Calculated properties

Q: What does DFT-LDA give for a nanosheet of PdS3Se3Ta2 in Cm (1 ML) (remark: doubtful)?
A: The electron work function is 5.7 eV.

Task: estimate the r2SCAN meta-GGA result for the (101) surface of Ca3Cu2O4Cl2 in I4/mmm (3.8 Å film).
Answer: electron work function 5.3 eV

Q: What does r2SCAN+rVV10 give for a Cu3Ni2(1 0 0) slab in C2/m (7.2 Å thick)?
A: The electron work function is 4.8 eV.

Experimentally, Te (P3121) has a work function of 4.7 eV (polycrystal, preferred literature value).
Q: What does HSE06+D3(BJ) give for a trigonal Te(0001) slab (4.0 Å thick)?
A: The electron work function is 4.3 eV.

Task: estimate the DFT (PBEsol) result for an α-CNb2(1 0 0) slab in Pnma (21.7 Å thick).
Answer: electron work function 3.3 eV

Task: estimate the DFT (PBE) result for a (111)-cut slab of Ag (approximately 7 Å thick, with Fe on the outermost Ag sites).
Answer: electron work function 4.3 eV

In experiments on Pd (fcc, Fm-3m), the work function is 5.12 eV.
Q: What does revPBE give for a Pd(0 0 1) slab (11.7 Å thick)?
A: The electron work function is 4.9 eV.

Q: What does DFT (PBE) give for an ordered NiGe0.5Si0.5(0 1 0) slab in Pmc21 (11.5 Å thick)?
A: The electron work function is 4.3 eV.

Task: estimate the RPBE result for an ordered Ta0.5Nb0.5As0.5P0.5(1 0 0) slab in Imm2 (8.4 Å thick).
Answer: electron work function 4.2 eV

Q: What does PBE+D2 give for a nanosheet of PTe2TiZr in R3m (1 ML)?
A: The electron work function is 5.0 eV.

Q: What does DFT (PBEsol) give for a (111)-cut slab of In2Pt (approximately 15 Å thick, with Sn on the outermost In sites)?
A: The electron work function is 4.4 eV.

Task: estimate the DFT (PBE) result for a (111)-cut slab of Bi3La (approximately 9 Å thick, with Pb on the outermost Bi sites).
Answer: electron work function 3.5 eV

Task: estimate the DFT (PBE) result for the (010) surface of HfVO4 in Cmmm (10.0 Å film).
Answer: electron work function 5.0 eV

Task: estimate the DFT (PBEsol) result for a CoNiSi4(11-20) slab in R-3m (7.5 Å thick).
Answer: electron work function 5.0 eV

Task: estimate the r2SCAN meta-GGA result for a neutral vacant Te site (next to 4 Hf) in a sheet of HfTe3 (supercell of 32 atoms) (remark: doubtful).
Answer: electron work function 5.2 eV

Q: What does DFT-LDA give for a MnP-type TeZr(0 0 1) slab (14.1 Å thick)?
A: The electron work function is 3.9 eV.

Task: estimate the DFT (PBE) result for the (110) surface of ZrTiN2 in P4/mmm (4.5 Å film).
Answer: electron work function 2.5 eV

Q: What does DFT (PBE) give for a NiRuSi4(1 0 1) slab in P4/mmm (6.4 Å thick)?
A: The electron work function is 5.0 eV.

Q: What does vdW-DF give for the (0001) surface of V3S4 in P63/m (4.8 Å film) (remark: doubtful)?
A: The electron work function is 4.6 eV.

Q: What does DFT (PBE) give for the (100) surface of TaAsP in C2/m (15.9 Å film)?
A: The electron work function is 4.8 eV.

Q: What does DFT (PBE) give for an AgSe2Sn(11-20) slab in R-3m (6.1 Å thick)?
A: The electron work function is 4.7 eV.

Task: estimate the r2SCAN+D3(BJ) result for a sheet of W2S3Te in Pmn21 (3 layers) (remark: doubtful).
Answer: electron work function 5.9 eV

Q: What does r2SCAN+rVV10 give for a B2 AgSc(1 1 0) slab (7.2 Å thick)?
A: The electron work function is 3.7 eV.

Task: estimate the DFT (PBE) result for the (101) surface of L10 NiFe in P4/mmm (10.3 Å film).
Answer: electron work function 4.9 eV

Task: estimate the r2SCAN meta-GGA result for a Ga6TaY(1 0 0) slab in I4mm (4.0 Å thick) (remark: doubtful: the cells may differ in a second way, such as a distortion that only some of them made, so their differences needn't come from the stated change).
Answer: electron work function 3.9 eV

Task: estimate the DFT-LDA result for a GeSiTi(0 1 0) slab in C2/c (4.2 Å thick).
Answer: electron work function 4.8 eV

Q: What does r2SCAN meta-GGA give for a RuSi2Zr(0 1 0) slab in Pmc21 (21.2 Å thick)?
A: The electron work function is 3.0 eV.

Task: estimate the DFT (PBE) result for a LaO(1 1 0) slab in Fm-3m (9.0 Å thick).
Answer: electron work function 2.4 eV

Measurements on FeTe (P4/nmm) find a work function of 4.43 eV (film, 10 layers, (001) face, UPS).
Task: estimate the DFT-LDA result for a hexagonal FeTe(11-20) slab (4.0 Å thick).
Answer: electron work function 4.6 eV

Q: What does DFT (PBE) give for a LaScTe(1 0 0) slab in P4/nmm (8.9 Å thick)?
A: The electron work function is 3.1 eV.

Task: estimate the r2SCAN meta-GGA result for a CuO2Pt(1 1 0) slab in Pmna (9.9 Å thick).
Answer: electron work function 5.1 eV

Task: estimate the DFT (PBEsol) result for a Ge6PbSi4Sn(0 1 0) slab in Cm (18.3 Å thick).
Answer: electron work function 4.7 eV